Calculated properties

[a learned potential, which relaxed it where DFT didn't] Li2Pt2Ge (#127): volume from machine-learning force field relaxation without DFT refinement = 15.63 Å^3/atom, MLIP formation energy of the MLIP-relaxed structure = -0.416 eV atom⁻¹, energy above the hull after geometry optimization with a machine-learning force field alone = 192 meV atom⁻¹
[r2SCAN+rVV10] CuSbBr (#166): crystal density = 5.57 g/cc, E_hull (compound itself excluded from the hull) = 69 meV atom⁻¹, cohesive energy Ec = 3.03 eV atom⁻¹
[r2SCAN] Sc3Ti2N5 (#166): net spin moment = 0.00 μ_B/atom
[r2SCAN+rVV10] hexagonal LaBr3 (#176): formation energy per atom = -2.30 eV atom⁻¹; vs measured: formation enthalpy = -907.3 kJ/mol (powder, 298.15 K, solution calorimetry in HCl)
[r2SCAN+rVV10] HfTe5 (#63): net spin moment = 0.00 μ_B/atom
[r2SCAN] RbBr3 (R-3m): net spin moment = 0.00 μ_B/atom
[r2SCAN] TcPt8 (#139): volume per atom = 15.2 Å^3/atom
[r2SCAN] LaBi2O4I (#123): ion-clamped dielectric constant = 6.10
[PBE] LiBaAuSnAs (P4/nmm): net spin moment = 0.00 μ_B/atom
[phonons alone in r2SCAN, at 300 K] NbGeSb (P4/nmm): electronic mean free path ℓ at room temperature calculated with r²SCAN = 13.4 nm
[r2SCAN+rVV10] NaTl3Se4 (#124): calculated band-gap energy = 1.02 eV
[r2SCAN] HfAuAl (#62): volume per atom = 18.0 Å^3/atom